First-principles data

Crystal	Symmetry	Case	Functional	Remark	Result	observed
SrB6	Pm-3m	(110) surface, 11.9 Å film	PBE+D3(BJ)	-	theoretical VBM–CBM gap 0.00 eV	bulk SrB6 (cubic hexaboride, Pm-3m): band gap 1.15 eV (single crystal, ARPES)
Ba3K3Rb2	No. 51	neutral vacancy on the rubidium sublattice (V(Rb)) (14-fold site), 32-atom simulation cell, with respect to the elemental phases	PBE+D3	doubtful: it includes the strain energy of another functional's geometry	formation energy E_f 0.31 eV	-
Cu3Co2	No. 71	-	MACE-MPA-0 (machine-learned potential)	-	E_form 0.09 eV/atom	-
clausthalite (lead monoselenide)	-	(110)-oriented surface, 4.4 Å thick	revTPSS	-	IP 4.83 eV	-
Al2LiNaO4	No. 12	(010)-oriented surface, 7.1 Å thick	DFT-PBEsol	-	IP 5.30 eV	-
GeSb2Te4	R3m	sheet, 1 layer	rev-vdW-DF2	doubtful	IP 5.29 eV	-
BiSb3Te6	-	neutral Sb vacancy (site 2 of 3) in a sheet, 20-atom cell, from the pure elements	DFT (LDA)	-	formation energy E_f 2.29 eV	-
K5Cl3Br2	No. 166	(11-20)-oriented surface, 4.5 Å thick	AM05	-	theoretical min. direct gap 5.041 eV	-